With r2SCAN+D4, we obtain for Rb$_2$AgSb [Cmcm] a one-third of the trace of the high-frequency dielectric tensor of 6.050 and a long-wavelength refractive index n$_∞$ averaged over polarisation directions of 2.460. Calculations on CsLiSnBr$_4$Cl$_2$ [C2] with PBEsol yield a one-third of the trace of the high-frequency dielectric tensor of 3.047 and a long-wavelength refractive index n$_∞$ averaged over polarisation directions of 1.746. With PBEsol, we obtain for Cs$_2$AgCl$_7$ [I4/mmm] (remark: doubtful) a one-third of the trace of the high-frequency dielectric tensor of 5.897 and a long-wavelength refractive index n$_∞$ averaged over polarisation directions of 2.429. Calculations on ordered Sr$_{0.5}$Ca$_{0.5}$Se$_3$ [P-4] (on the lattice of SrCaS6) with PBEsol (remark: doubtful) yield a one-third of the trace of the high-frequency dielectric tensor of 15.39 and a long-wavelength refractive index n$_∞$ averaged over polarisation directions of 3.923. With r2SCAN, we obtain for ScAg$_3$As$_2$O$_8$ [C2/m] a one-third of the trace of the high-frequency dielectric tensor of 4.080 and a long-wavelength refractive index n$_∞$ averaged over polarisation directions of 2.020. Calculations on Li2ZnBr4 [P-42m] with r2SCAN yield a one-third of the trace of the high-frequency dielectric tensor of 2.929, a long-wavelength refractive index n$_∞$ averaged over polarisation directions of 1.712 and a double refraction (n$_e$ − n$_o$) of 0.007. With PBEsol, we obtain for Cd$_3$PBrI$_2$ [Pm] (remark: doubtful) a one-third of the trace of the high-frequency dielectric tensor of 5.539 and a long-wavelength refractive index n$_∞$ averaged over polarisation directions of 2.353. Calculations on Hf$_3$SnO$_8$ [Immm] with LDA yield a one-third of the trace of the high-frequency dielectric tensor of 4.614 and a long-wavelength refractive index n$_∞$ averaged over polarisation directions of 2.148. Calculations on AgCd$_2$AlTe$_4$ [I-42m] (at 6 GPa) with r2SCAN yield a one-third of the trace of the high-frequency dielectric tensor of 7.525 and a long-wavelength refractive index n$_∞$ averaged over polarisation directions of 2.743. Calculations on Sn3Mg3Se5Te [P3m1] with PBEsol (remark: doubtful) yield a one-third of the trace of the high-frequency dielectric tensor of 8.286 and a long-wavelength refractive index n$_∞$ averaged over polarisation directions of 2.878. With LDA, we obtain for LaPbO$_2$Br [I4mm] (+2% biaxial strain in the (001) plane) a one-third of the trace of the high-frequency dielectric tensor of 5.019, a long-wavelength refractive index n$_∞$ averaged over polarisation directions of 2.240 and a double refraction (n$_e$ − n$_o$) of -0.134. Calculations on SrSbBiO$_6$ [P312] (+3% uniaxial strain along [11-20]) with LDA yield a one-third of the trace of the high-frequency dielectric tensor of 3.988 and a long-wavelength refractive index n$_∞$ averaged over polarisation directions of 1.997. With PBEsol, we obtain for K$_2$AgSbO$_4$ [I-4] (+2% biaxial strain in the (001) plane, other dimensions held) (remark: doubtful) a one-third of the trace of the high-frequency dielectric tensor of 3.831 and a long-wavelength refractive index n$_∞$ averaged over polarisation directions of 1.957. Calculations on K$_6$OTe$_2$ [Fm-3m] with r2SCAN+D3(BJ)-ATM yield a one-third of the trace of the high-frequency dielectric tensor of 3.808, a long-wavelength refractive index n$_∞$ averaged over polarisation directions of 1.952 and a double refraction (n$_e$ − n$_o$) of 0.000. With PBEsol, we obtain for ordered In$_{0.4}$Al$_{0.6}$As$_{0.6}$P$_{0.4}$ [R3m] (+0.5% biaxial strain in the (0001) plane) (remark: doubtful) a one-third of the trace of the high-frequency dielectric tensor of 10.28 and a long-wavelength refractive index n$_∞$ averaged over polarisation directions of 3.206. Calculations on Li$_2$CdPbO$_4$ [I-42m] with PBEsol (remark: doubtful) yield a one-third of the trace of the high-frequency dielectric tensor of 6.036 and a long-wavelength refractive index n$_∞$ averaged over polarisation directions of 2.457. Experimentally, LaTaO4 (monoclinic P21/c) has an electronic permittivity of 4.63 (ceramic, 300 K, infrared reflectivity fit). Calculations on orthorhombic lanthanum orthotantalate with PBEsol yield a one-third of the trace of the high-frequency dielectric tensor of 5.151 and a long-wavelength refractive index n$_∞$ averaged over polarisation directions of 2.270. With r2SCAN, we obtain for K$_2$HfF$_4$Br$_2$ [C2/m] a one-third of the trace of the high-frequency dielectric tensor of 2.197 and a long-wavelength refractive index n$_∞$ averaged over polarisation directions of 1.482. With AK13, we obtain for KGaGeSe$_4$ [I-4] a one-third of the trace of the high-frequency dielectric tensor of 4.671, a long-wavelength refractive index n$_∞$ averaged over polarisation directions of 2.161 and a double refraction (n$_e$ − n$_o$) of -0.075. With LDA, we obtain for Sr2AlNbO6 [Fm-3m] a one-third of the trace of the high-frequency dielectric tensor of 4.642, a long-wavelength refractive index n$_∞$ averaged over polarisation directions of 2.155 and a double refraction (n$_e$ − n$_o$) of 0.000. In experiments on unstrained ZnSe (F-43m), the electronic permittivity is 5.75 (286 K). In experiments on unstrained ZnSe (zincblende, F-43m), the refractive index is 2.43 (at 1400 nm, 300 K). Calculations on zinc(II) selenide (+1.5% uniaxial strain along [001]) with SOGGA (remark: doubtful) yield a one-third of the trace of the high-frequency dielectric tensor of 7.441 and a long-wavelength refractive index n$_∞$ averaged over polarisation directions of 2.728. Calculations on K$_2$SnCd$_2$Te$_4$ [C2/m] with EV93 yield a one-third of the trace of the high-frequency dielectric tensor of 7.353 and a long-wavelength refractive index n$_∞$ averaged over polarisation directions of 2.712. Calculations on HgZnSeTe [Cc] with AK13 (remark: doubtful) yield a one-third of the trace of the high-frequency dielectric tensor of 8.256 and a long-wavelength refractive index n$_∞$ averaged over polarisation directions of 2.873. With r2SCAN, we obtain for ordered CsK$_{0.5}$Rb$_{0.5}$AuP [Pm] (remark: doubtful) a one-third of the trace of the high-frequency dielectric tensor of 6.111 and a long-wavelength refractive index n$_∞$ averaged over polarisation directions of 2.472.